Computed values

Compound, Space group, System, experiment, Theory, Computed E_gap [eV]
GaTaO4, C2/m, "(100) surface, 12.0 Å film", "bulk GaTaO4 (P2/c): band gap 4.61 eV (powder, diffuse reflectance)", HSE06, 3.27